Cr3PtN (Pm-3m): calculated and measured properties

Lattice constant a
- lab: 3.879 Å (experimental column of Table 9.1)
- calculated, r2SCAN: 3.807 Å
- calculated, PBE: 3.838 Å